DFT results

LaBN2 (space group P-1)
functional: an optimally tuned hybrid with spin-orbit coupling
calculated energy band gap: 3.37 eV

CoIr4 (space group I4/m), (101) surface
functional: DFT-r2SCAN
surface energy: 2.91 J/m^2

CsCl-type LiPd (3 1 0) surface (space group Pm3̄m)
functional: DFT-PBEsol
surface energy: 1.29 J/m^2

AgGaTeSe (1 1 0) surface (space group I2₁2₁2₁)
functional: DFT-r2SCAN
surface energy: 0.30 J/m^2

Li₃SrMnN₃ (space group R3̄)
functional: DFT-r2SCAN
mean atomic volume: 11.6 Å³ per atom
expt.: volume = 11.82 Å³/atom (diffraction)

La3InTe6 (space group Pnnm)
functional: r2SCAN+rVV10
formation energy per atom: -1.51 eV/atom

Cu₂CdSiSe₃S (0 1 0) surface (space group Cm)
functional: DFT-r2SCAN
adsorption energy of the undissociated CH₄ molecule with the r²SCAN meta-GGA: -0.14 eV

InZr₂Te₄ (space group P2/m)
functional: r2SCAN+rVV10
bulk modulus K: 29 GPa

Fe₅Co₃ (space group Im3̄m)
functional: DFT-r2SCAN
mean atomic volume: 11.4 Å³ per atom

Ca₇MnV₈O₁₆ (1 0 1̄) surface (space group C2)
functional: DFT-r2SCAN
ionization potential (IP): 2.20 eV

LaNiAs (space group P6₃/mmc)
functional: DFT-r2SCAN
formation energy per atom: -1.17 eV/atom

LiCaBi (space group Pnma)
functional: the study of doping limits (r2SCAN+rVV10, against HSE06's band edges)
n-type Fermi-level pinning position below the conduction band edge: -0.237 eV
Fermi-level limit for hole doping, measured upward from the top of the valence band: -1.11 eV